Calculated properties

r2SCAN gives AgAcF4 (space group P4/mmm, tetragonal) a cell volume per atom of 16.9 Å³/atom.
r2SCAN predicts that AcNpN3 (space group R-3c) has a cell volume per atom of 15.5 Å³/atom.
r2SCAN predicts that green phase Lu211 has a cell volume per atom of 13.1 Å³/atom. Experiment gives BaLu2CuO5 (Pnma) a volume of 13.18 Å³/atom (diffraction).
r2SCAN gives PtRh9Ni2 (space group P4/mmm, tetragonal) a cell volume per atom of 13.5 Å³/atom.
r2SCAN predicts that CoTmGe (space group Pnma, orthorhombic) has a cell volume per atom of 17.0 Å³/atom.
r²SCAN+rVV10 gives Cs2Pd3Te4 (space group Fmmm) a cell volume per atom of 32.7 Å³/atom.
r2SCAN gives δ-In3Cu7 a cell volume per atom of 14.4 Å³/atom. Experimentally, it has a volume of 14.67 Å³/atom (diffraction).
r2SCAN gives TlY(SO4)2 (space group P-3m1) a cell volume per atom of 17.1 Å³/atom.
r2SCAN gives Sn6Zn3La2 (space group Cmcm, orthorhombic) a cell volume per atom of 25.1 Å³/atom.
r²SCAN+rVV10 predicts that C6H16Cl6HfN2S2 (space group P21/c) has a cell volume per atom of 13.1 Å³/atom. When C6H16Cl6HfN2S2 (P21/c) is measured, the volume is 14.17 Å³/atom (295 K, diffraction).
r2SCAN predicts that Ag2PtSc (space group I4/mmm, tetragonal) has a cell volume per atom of 17.1 Å³/atom.
r²SCAN+rVV10 predicts that AgNa2KBr4 (space group Cmcm, orthorhombic) has a cell volume per atom of 28.5 Å³/atom.
r²SCAN+rVV10 gives EuFrPS4 (space group P2_1/m, monoclinic) a cell volume per atom of 27.5 Å³/atom.
r²SCAN+rVV10 gives MgBaP2 (space group Cm, monoclinic) a cell volume per atom of 25.0 Å³/atom.
r2SCAN gives GaNi8Hf3 (space group R3m, rhombohedral) a cell volume per atom of 13.1 Å³/atom.
r2SCAN predicts that SnAuPdMg (space group F-43m, cubic) has a cell volume per atom of 17.9 Å³/atom.
r2SCAN predicts that InY6Si2 (space group Immm, orthorhombic) has a cell volume per atom of 26.6 Å³/atom.
r²SCAN+rVV10 gives C17H16N2S (space group P-1) a cell volume per atom of 9.7 Å³/atom.
r2SCAN gives AuMgF6 (space group C2/c, monoclinic) a cell volume per atom of 12.5 Å³/atom.
r2SCAN gives CoPt2Ge (space group Fmmm, orthorhombic) a cell volume per atom of 14.1 Å³/atom.
r²SCAN+U+rVV10 predicts that CoTlCsCl6 (space group C2, monoclinic) has a cell volume per atom of 31.8 Å³/atom.
r2SCAN gives Mo3U2Ge4 (space group P2_1/c, monoclinic) a cell volume per atom of 18.0 Å³/atom.
r2SCAN predicts that Hf5PdSb3 (space group P63/mcm) has a cell volume per atom of 20.5 Å³/atom.
r2SCAN predicts that Rh2LaSrO6 (space group Imm2, orthorhombic) has a cell volume per atom of 12.3 Å³/atom.